Calculated properties

SCAN+rVV10 run on BGe2Hf6 [P31m, trigonal], neutral vacancy on the Hf sublattice (11-fold site), 27-atom supercell finished: density of states within about 0.4 eV of the Fermi energy = 0.713 states/eV per atom
r2SCAN meta-GGA run on Ag3Sn [P6_3/mmc, hexagonal], (0001)-oriented surface, 9.5 Å slab finished: work function φ = 4.4 eV
HSE06 hybrid DFT run on Ga2Al3N5 [I4/mmm], In substituting for Al (site 1 of 2), 1 in 15 finished: calculated largest energy gap near the Fermi level = 3.177 eV, calculated highest occupied to lowest unoccupied eigenvalue gap = 3.177 eV [measured: Ga2Al3N5 (alloy, P63mc): band gap 5.0 eV (film, 10 K, band-edge photoluminescence peak)]
r2SCAN+rVV10 run on Al3Ir [P6_3/mmc, hexagonal] finished: density of states within about 0.2 eV of the Fermi energy = 0.205 states/eV per atom
r2SCAN meta-GGA run on Al5HfIr [P4/mmm, tetragonal], neutral Hf-on-Ir antisite, 56-atom supercell finished: average nearest-neighbor outward relaxation at the defect site = 0.121 angstrom, maximum atomic displacement in the host lattice = 0.123 angstrom
HSE06 hybrid DFT run on Ca2Ga4LaSi4Y [C2/m, monoclinic] finished: ΔE_f = -0.6 eV per atom
r2SCAN meta-GGA run on strontium metasilicate [P-1, triclinic] finished: ΔE_f = -3.3 eV per atom [measured: SrSiO3 (C2/c): formation enthalpy -1633.9 kJ/mol (298 K)]
r2SCAN meta-GGA run on AuCaGa [Imm2, orthorhombic], (100)-oriented surface, 6.7 Å slab finished: density of states within about 0.2 eV of the Fermi energy = 0.670 states/eV per atom
r2SCAN meta-GGA run on AlBMn [C2/m, monoclinic], (010)-oriented surface, 8.7 Å slab finished: net magnetization = 0.4 μB per atom
DFT (PBEsol) run on SmZn2Al2 [I4/mmm], (100) surface, 6.2 Å film (remark: not the ground state) finished: work function φ = 3.8 eV
r2SCAN+SOC run on CHfNZr [I-4m2, tetragonal], P-for-C substitution, 1-in-8 replacement finished: density of states within about 0.4 eV of the Fermi energy = 0.245 states/eV per atom
r2SCAN+SOC run on L12 Co3V finished: density of states within about 0.4 eV of the Fermi energy = 0.794 states/eV per atom
r2SCAN meta-GGA run on I3InMn, slab model of the (110) surface, with a thickness of about 8 Å, orientation given in the ordered crystal's own axes (remark: not the ground state) finished: net magnetization = 1.0 μB per atom
HSE06 hybrid DFT run on Mg4Pt2GaSi [P-6m2], neutral Pt vacancy (next to 3 Ga), 32-atom cell finished: density of states within about 0.4 eV of the Fermi energy = 0.174 states/eV per atom
PET-OMat-S (machine-learned potential) run on Te6Zr5 [P-3m1, trigonal], Hf-for-Zr substitution (site 4 of 4), 1-in-15 replacement finished: substitutional energy = 0.5 eV
HSE06 hybrid DFT run on GaPtZr4 [I422, tetragonal], (100)-oriented surface, 6.7 Å slab (remark: doubtful: it includes the strain energy of another functional's geometry) finished: E_surf = 1.9 J m-2